rhombohedral ScRh36Sn23 (R3, No. 146) was studied in r²SCAN, where its volumetric mass density equals 10.09 g/cm3, its decomposition energy ΔEd (compound minus competing phases) equals 88 meV atom⁻¹, its cohesive energy (E_coh) equals 4.94 eV/atom and its Fermi-level density of states equals 0.30 per eV per atom. Within r²SCAN, orthorhombic Ti5VN4 (Pmmm, No. 47) is found to have a volumetric mass density of 5.22 g/cm3, a decomposition energy ΔEd (compound minus competing phases) of 69 meV atom⁻¹, a cohesive energy (E_coh) of 6.29 eV/atom and a Fermi-level density of states of 0.51 per eV per atom. The (210) surface of InSb2Se (P4/mmm) was studied in r²SCAN+rVV10, where its E_surf equals 0.42 J m-2. Within HSE, orthorhombic CdAsP (Pna2_1, No. 33) is found to have a calculated minimum direct energy gap of 1.94 eV. Within the study of doping limits (r²SCAN, against HSE06's band edges), orthorhombic BiInS3 (Pnma, No. 62) is found to have an n-type doping limit below the conduction band minimum of 0.03 eV. Within the study of adsorption in HSE06+D4 (starting from r²SCAN+rVV10's structures), the (110) face of defect chalcopyrite zinc gallium telluride is found to have a ΔE_ads of O (HSE06-D4) of 1.17 eV, a ΔE_ads of S (HSE06-D4) of 0.24 eV and an E_ads(O) − E_ads(S) (HSE06+D4) of 0.93 eV. Within optB86b-vdW, cadmium germanium phosphide chalcopyrite is found to have a calculated E_gap of 0.70 eV. When it is measured, the band gap is 1.72 eV. Within r²SCAN+rVV10, Ruddlesden-Popper Ba2ZrO4 (I4/mmm, No. 139) is found to have a volumetric mass density of 6.07 g/cm3, a decomposition energy ΔEd (compound minus competing phases) of -8 meV atom⁻¹ and a cohesive energy (E_coh) of 6.55 eV/atom. Within r²SCAN+rVV10, WMo7Se16 (Cm) is found to have a G of 34 GPa and a Young's modulus of 83 GPa. Within r²SCAN, Cu24Al7Pb (Imm2) is found to have a magnetic moment of 0.00 Bohr magnetons per atom. Within the study of a molecule's splitting in DFT (r²SCAN, on a path from the gas that only a learned potential relaxed), the (001) surface of BaPd5Si2 (Immm) (remark: on (001)) is found to have a dissociative adsorption barrier of gas-phase H2S (r2SCAN) of 0.00 eV. triclinic Bi8ZrAs7S24 (P1, No. 1) was studied in r²SCAN+rVV10, where its volumetric mass density equals 5.26 g/cm3, its decomposition energy ΔEd (compound minus competing phases) equals 80 meV atom⁻¹, its cohesive energy (E_coh) equals 3.40 eV/atom and its Fermi-level density of states equals 0.14 per eV per atom. Sr16MnGe15O48 (Fm-3m) was studied in r²SCANh (remark: the magnetic order is undecided), where its site magnetic moment (max.) equals 2.52 μ_B and its μ_0M_s equals 0.04 T. triclinic Rb4B9S9 (P-1, No. 2) was studied in r²SCAN, where its G equals 7 GPa and its Young's modulus equals 17 GPa. Within r²SCAN+rVV10, monoclinic Bi2O2(SO4) (C2/c, No. 15) is found to have a calculated E_gap of 3.31 eV. Within r²SCAN, tetragonal KBaNi4P4 (P4/mmm, No. 123) is found to have a G of 33 GPa and a Young's modulus of 84 GPa. The (110) face of tetragonal Ti2NbPd (P4/mmm, No. 123) was studied in r²SCAN, where its electron work function equals 4.20 eV. The (221) face of Cr3Si-type V3As was studied in r²SCAN, where its E_surf equals 2.44 J m-2. Within r²SCAN+rVV10, rhombohedral Ba2BiNbO6 (R-3, No. 148) is found to have a magnetic moment of 0.00 Bohr magnetons per atom. triclinic LuFe7(PO4)8 (P1, No. 1) was studied in r²SCAN+U, where its calculated E_gap equals 2.88 eV. cubic Ca6Ag16N (Im-3m, No. 229) was studied in r²SCAN, where its volumetric mass density equals 7.03 g/cm3, its decomposition energy ΔEd (compound minus competing phases) equals -15 meV atom⁻¹, its cohesive energy (E_coh) equals 3.06 eV/atom and its Fermi-level density of states equals 0.30 per eV per atom. rhombohedral NbHTe2 (R3m, No. 160) was studied in r²SCAN+rVV10, where its G equals 29 GPa and its Young's modulus equals 70 GPa. ZnNiPt2O6 (Cmmm) was studied in r²SCAN, where its calculated minimum direct energy gap equals 0.88 eV. Within r²SCAN, hexagonal Hf2AsP (P6_3/mmc, No. 194) is found to have a compression modulus of 141 GPa.